Calculations on bixbyite Al2O3 [Ia-3] with DFT (PBEsol) yield a theoretical Eg (direct) of 5.348 eV. When Al2O3 (R-3c) is measured, the band gap is 9.0 eV.
With DFT (PBE), we obtain for PbHgZn2Te4 [Cm] a reciprocal of the direction-averaged inverse hole effective mass of 0.262 m₀.
With MACE-MPA-0 (machine-learned potential), we obtain for BaSrMnSnO6 [P3m1] a mean atomic volume of 15.1 Å³/atom.
With DFT (PBEsol), we obtain for ScBiO2Te [I4mm] (-3% biaxial strain in the (110) plane, other dimensions held) a mean nearest-neighbor separation of 2.350 Å, a minimum first-shell distance around Bi of 2.287 Å and a d_max from Bi to its first coordination shell of 2.287 Å.
With r2SCAN meta-GGA, we obtain for PdAu3 [I4/mmm] (+1.5% uniaxial strain along [001]) a mean atomic volume of 16.9 Å³/atom.
With DFT (PBEsol), we obtain for B2AlAsSb2 [P3m1] a G_VRH of 61.96 GPa, a Young's modulus (Voigt–Reuss–Hill average) of 150.9 GPa, a second-order elastic constant C11 of 181.8 GPa, a second-order elastic constant C12 of 43.22 GPa and a second-order elastic constant C13 of 36.77 GPa.
Calculations on HfMo2ReS8 [P3m1] with DFT (PBE) (remark: doubtful: the smearing may have much effect on the result) yield a net spin moment of 0.00 μB per atom.
With r2SCAN meta-GGA, we obtain for Hg2CrO4 [I4/mmm] a N(E) within ~0.2 eV of EF of 0.284 states/eV per atom, a spin polarisation in the vicinity of the Fermi level of 51.79 % and a largest local spin magnetic moment μ_spin of 1.635 Bohr magnetons.
With DFT (PBEsol), we obtain for MgZnSe2 [R3m] (remark: without LO-TO splitting) an ω_max(Γ) of 294 cm^-1.
Calculations on WMoSe4 [P-6m2] (+2.25% biaxial strain in the (0001) plane, other dimensions held) with PBE+D3(BJ) (remark: without LO-TO splitting) yield an ω_max(Γ) of 342 cm^-1.
Calculations on SnGe2Sb2Se6 [R3m] with MS2 (remark: doubtful: the average over energy may be far from the value at the Fermi level itself, and can even change the other way) yield a N(E) within ~0.4 eV of EF of 0.174 states/eV per atom.
Calculations on MgCdZn2O4 [Pm] (+3% shear strain between [100] and [010]) with WC yield a me* of 0.16 m₀.
Calculations on V3Fe12Al [P-6m2] with DFT (PBE) yield a net spin moment of 1.08 μB per atom.
Calculations on LaYSc2O6 [R32] (at 8 GPa) with DFT (PBE) yield a me* of 0.88 m₀.
Calculations on SnZrSe4 [I-4] with r2SCAN meta-GGA yield a reciprocal of the direction-averaged inverse hole effective mass of 0.880 m₀.
Calculations on Hf3WC4 [R-3m] with SevenNet-0 (machine-learned potential) yield a mean atomic volume of 12.0 Å³/atom.
With PET-OMat-S (machine-learned potential), we obtain for Ge3Si5C5Sn3 [R3m] (+3% biaxial strain in the (0001) plane) a mean atomic volume of 17.4 Å³/atom.
With DFT (PBEsol), we obtain for HfTiTe4 [P-4m2] (remark: doubtful) a N(E) within ~0.2 eV of EF of 0.354 states/eV per atom.
With DFT-LDA, we obtain for In5GaN6 [P31m] (+3% uniaxial strain along [1-100]) a mean strain normal to the load axis of -0.950 %.
With DFT (PBE), we obtain for MnFe3 [C2/m] (at 2 GPa) (remark: doubtful) a mean atomic volume of 11.0 Å³/atom.
Calculations on Cu4Ga4S3Se5 [P3m1] with DFT-LDA yield a mean atomic volume of 20.3 Å³/atom.
With MACE-MPA-0+D3(BJ) (machine-learned potential), we obtain for Sn4S5Se3 [P3m1] (+2.4% biaxial strain in the (0001) plane) an elastic strain energy of 11.47 meV per atom and an average in-plane stress (σxx + σyy)/2 (tensile > 0) of 3.075 GPa.
With r2SCAN+D3(BJ), we obtain for W4Se7Te [Pm] (-0.8% biaxial strain in the (001) plane) a mean atomic volume of 20.9 Å³/atom.
Calculations on RuGa [P4/mmm] (at 3 GPa) with DFT (PBE) yield a mean atomic volume of 13.7 Å³/atom. Measurements on RuGa (Pm-3m) at ambient pressure find a volume of 13.64 Å³/atom (diffraction).
Calculations on SnSi2Ge3 [Cc] (+0.75% biaxial strain in the (001) plane) with HSE06@PBE yield a theoretical Eg (direct) of 0.895 eV.
With DFT (PBEsol), we obtain for Ta6MnCoC8 [C2/m] a N(E) within ~0.4 eV of EF of 0.478 states/eV per atom.
With DFT (PBEsol), we obtain for Co3Cu3Sn2 [Pmm2] (+1.2% uniaxial strain along [100]) a net spin moment of 0.31 μB per atom.
Calculations on Ca3P4 [Fdd2] with PET-OMAD-S+D3(BJ) (machine-learned potential) yield a mean atomic volume of 20.5 Å³/atom.
Calculations on BaTaO3 [Pm-3m] (+3% biaxial strain in the (111) plane) with PET-OMAD-S (machine-learned potential) yield an elastic strain energy of 21.36 meV per atom and an average in-plane stress (σxx + σyy)/2 (tensile > 0) of 8.036 GPa.
Calculations on VSiC2 [P3m1] (on the lattice of MoSiC2) with PW91 yield a net spin moment of 0.07 μB per atom.
Calculations on NbIr [Pmma] with rev-vdW-DF2 (remark: doubtful: it includes the strain energy of another functional's geometry) yield an E_f of -0.51 eV atom⁻¹.
With PBEsol+SOC, we obtain for SnGe2Si5 [P3m1] (+1.6% biaxial strain in the (0001) plane, other dimensions held) a N(E) within ~0.2 eV of EF of 0.104 states/eV per atom.